CInZr2 (R3m) by PBEsol => density of states within about 0.2 eV of the Fermi level 0.297 states/eV per atom, mean Fermi velocity 5.224 10⁵ m/s, shear modulus (Hill average) 84.33 GPa, Young's modulus (Hill average) 207.1 GPa, elastic constant C11 261.1 GPa, elastic constant C12 70.60 GPa
Al2LuSi2 (P-3m1), biaxial ε_∥ = +1.6%, (0001) plane by PBEsol+D3 => density of states within about 0.2 eV of the Fermi level 0.273 states/eV per atom, energy relative to the unstrained cell 4.245 meV/atom, mean in-plane stress, positive in tension 2.414 GPa
AsGa2In2N3 (Pmm2) by LDA => density of states within about 0.2 eV of the Fermi level 0.111 states/eV per atom
Au6Pd (P4/mmm) by r2SCAN+rVV10 => density of states within about 0.2 eV of the Fermi level 0.278 states/eV per atom
InSbSn (F-43m), same cell size and shape as AgSnSb by HISS+SOC => density of states within about 0.2 eV of the Fermi level 0.489 states/eV per atom, mean Fermi velocity 12.80 10⁵ m/s
AuPdSn2 (P-3m1) by PBEsol => density of states within about 0.2 eV of the Fermi level 0.354 states/eV per atom, Drude plasma energy (mean over directions) 6.895 eV, Drude plasma energy (in the basal plane) 7.218 eV, Drude plasma energy (along c) 6.200 eV, resistivity times mean free path, ρλ (mean over directions) 11.29 10⁻¹⁶ Ω m², resistivity times mean free path, ρλ (in the basal plane) 10.69 10⁻¹⁶ Ω m²
SiTaTi (Cmcm) by PBEsol => density of states within about 0.2 eV of the Fermi level 0.814 states/eV per atom, shear modulus (Hill average) 92.93 GPa, Young's modulus (Hill average) 238.9 GPa, Drude plasma energy (mean over directions) 3.122 eV, resistivity times mean free path, ρλ (mean over directions) 15.05 10⁻¹⁶ Ω m², Poisson's ratio (Hill average) 0.286
Ru3PtAl4 (Pmmm) by N12 => density of states within about 0.2 eV of the Fermi level 0.536 states/eV per atom
AlCo3Ti2 (R-3m), same cell size and shape as Sc2Co3Al by HSE06 (remark: doubtful: it relaxed to a cell whose proportions differ from the given one's by over 8%) => density of states within about 0.2 eV of the Fermi level 0.454 states/eV per atom
ZrRhNiCu (Pmmm) by WC => density of states within about 0.2 eV of the Fermi level 0.313 states/eV per atom, mean Fermi velocity 2.942 10⁵ m/s
YTa2Si2C (P4/mmm) by SCAN+rVV10 => density of states within about 0.2 eV of the Fermi level 0.402 states/eV per atom
BaZnGa2Al (I-4m2), -2% uniaxial strain along [001] by HSE06 => density of states within about 0.2 eV of the Fermi level 0.285 states/eV per atom, energy relative to the unstrained cell 2.229 meV/atom, uniaxial stress, positive in tension -1.548 GPa
OTa (R-3m), same cell size and shape as VO by rev-vdW-DF2 => density of states within about 0.2 eV of the Fermi level 0.339 states/eV per atom, mean Fermi velocity 9.682 10⁵ m/s
Co4Fe (I4/m) by HISS (remark: doubtful: it relaxed to a cell whose proportions differ from the given one's by over 8%) => density of states within about 0.2 eV of the Fermi level 0.224 states/eV per atom, spin polarisation near the Fermi level -6.93 %, largest spin moment on one atom 3.293 μB
NbW2Mo3 (Amm2) by HISS => density of states within about 0.2 eV of the Fermi level 0.334 states/eV per atom
CuInLa2 (Fm-3m) by LDA => density of states within about 0.2 eV of the Fermi level 1.132 states/eV per atom, mean Fermi velocity 2.573 10⁵ m/s
MnNi5 (Cmmm), +1.12% [100]/[010] shear strain by r2SCAN => density of states within about 0.2 eV of the Fermi level 0.669 states/eV per atom, spin polarisation near the Fermi level -55.21 %, largest spin moment on one atom 3.617 μB, energy relative to the unstrained cell 0.627 meV/atom, shear stress 1.618 GPa
Ru3Si4W (R3) by HISS => density of states within about 0.2 eV of the Fermi level 0.267 states/eV per atom
Y2HfP3 (I4/mmm) by PBEsol => density of states within about 0.2 eV of the Fermi level 0.242 states/eV per atom, shear modulus (Hill average) 73.90 GPa, Young's modulus (Hill average) 181.2 GPa, elastic constant C11 200.5 GPa, elastic constant C12 98.57 GPa, elastic constant C13 28.24 GPa
AuSc3Si2Y3 (P-62m) by LDA => density of states within about 0.2 eV of the Fermi level 1.671 states/eV per atom
YCo4Ga (F-43m), -3% uniaxial strain along [001], other dimensions held by r2SCAN => density of states within about 0.2 eV of the Fermi level 0.951 states/eV per atom, spin polarisation near the Fermi level -50.13 %, largest spin moment on one atom 1.753 μB, energy relative to the unstrained cell 2.883 meV/atom, uniaxial stress, positive in tension -3.268 GPa; vs expt.: unstrained YCo4Ga (alloy, P6/mmm): ordered moment 1 μB (for Co, 293 K, neutron powder diffraction)
AgMgSn (I4mm) by r2SCAN+SOC (remark: doubtful) => density of states within about 0.2 eV of the Fermi level 0.319 states/eV per atom, mean Fermi velocity 11.17 10⁵ m/s
AgNi2Sn (P4/mmm) by r2SCAN+rVV10 => density of states within about 0.2 eV of the Fermi level 0.628 states/eV per atom, mean Fermi velocity 3.838 10⁵ m/s
OZr3 (P6_322) by WC => density of states within about 0.2 eV of the Fermi level 0.728 states/eV per atom
Cu3Ir (Pmmm) by OFR2 => density of states within about 0.2 eV of the Fermi level 0.720 states/eV per atom, mean Fermi velocity 4.369 10⁵ m/s
Au7Sn (Fm-3m) by r2SCAN-L => density of states within about 0.2 eV of the Fermi level 0.290 states/eV per atom
CHf3O2 (Immm), biaxial ε_∥ = +2%, (001) plane by vdW-DF-cx => density of states within about 0.2 eV of the Fermi level 0.337 states/eV per atom
AlCuNiZr (P-3m1) by r2SCAN+rVV10 => density of states within about 0.2 eV of the Fermi level 0.476 states/eV per atom
CoRu7 (Fm-3m) by HSE06 => density of states within about 0.2 eV of the Fermi level 0.785 states/eV per atom, shear modulus (Hill average) 225.6 GPa, Young's modulus (Hill average) 555.8 GPa, elastic constant C11 574.5 GPa, elastic constant C12 231.2 GPa, elastic constant C44 270.8 GPa
GaN2SnZr4 (P-6m2) by WC => density of states within about 0.2 eV of the Fermi level 0.452 states/eV per atom
CuPd (P3m1), same cell size and shape as RhPd by r2SCAN => density of states within about 0.2 eV of the Fermi level 0.562 states/eV per atom, mean Fermi velocity 5.707 10⁵ m/s, Drude plasma energy (mean over directions) 6.308 eV, Drude plasma energy (in the basal plane) 6.739 eV, Drude plasma energy (along c) 5.344 eV, resistivity times mean free path, ρλ (mean over directions) 8.290 10⁻¹⁶ Ω m²
AgYGaSn (Pmmm) by WC => density of states within about 0.2 eV of the Fermi level 0.382 states/eV per atom, mean Fermi velocity 7.533 10⁵ m/s